First-principles data

Q: What does PBEsol give for La4AgPdSn8 (space group Cm, monoclinic)?
A: The heat of formation is -0.71 eV per atom.

Q: What does r2SCAN give for Sr2SbI (space group R-3m, rhombohedral)?
A: The calculated E_gap is 1.53 eV.

Q: What does SevenNet-l3i5 (machine-learned potential) give for FeCo4Pt6Mn (space group Pmm2, orthorhombic) (remark: without LO-TO splitting)?
A: The maximum zone-center phonon frequency (no LO-TO splitting) is 282 cm^-1.

Q: What does HSE06 give for WCo4Al (space group F-43m, cubic)?
A: The N(E) within ~0.2 eV of EF is 0.486 states/eV per atom and the spin polarisation near the Fermi level is 8.71 %.

Task: estimate the MVS result for Nb2NiAl3 (space group P63/mmc, hexagonal) ((10-10) plane strained biaxially by +1.2%).
Answer: N(E) within ~0.4 eV of EF 0.489 states/eV per atom

Task: estimate the HSE06 result for delafossite ScCuO2 (space group R-3m, rhombohedral) (+4.5% (11-20) biaxial strain, out-of-plane dimension fixed) (remark: doubtful).
Answer: hole conductivity effective mass (directional harmonic mean) 3.344 m₀

Task: estimate the GFN1-xTB (tight binding) result for NbMo3S7Se (space group P3m1) (remark: doubtful: it relaxed to a cell whose proportions differ from the given one's by over 8%).
Answer: atomic volume 17.6 Å³ per atom

Task: estimate the LDA result for GeI3 (space group R-3, rhombohedral) (external pressure of 2 GPa).
Answer: calculated minimum direct band gap 1.490 eV

Q: What does PBEsol+D3(BJ) give for C4O2Se4 (space group P21/c, monoclinic) (external pressure of 6 GPa)?
A: The calculated minimum direct band gap is 2.203 eV.

Task: estimate the r2SCAN result for ordered Mo0.5W0.5Ir3Ge4 (space group R3, rhombohedral).
Answer: N(E) within ~0.4 eV of EF 0.437 states/eV per atom

Task: estimate the PBEsol result for 27H-SiC (space group P3m1) (+1% biaxial strain in the (0001) plane, other dimensions held) (remark: doubtful: two programs disagree under PBEsol).
Answer: strain-induced change in total energy 3.841 meV/atom

Q: What does vdW-DF-cx give for HfGeTe4 (space group Cmc21, orthorhombic) (external pressure of 1.5 GPa)?
A: The calculated E_gap is 0.22 eV.
As measured, HfGeTe4 (Cmc21) at ambient pressure has an optical gap of 0.6 eV (assuming an indirect gap, at room temperature, from a Tauc plot of absorption).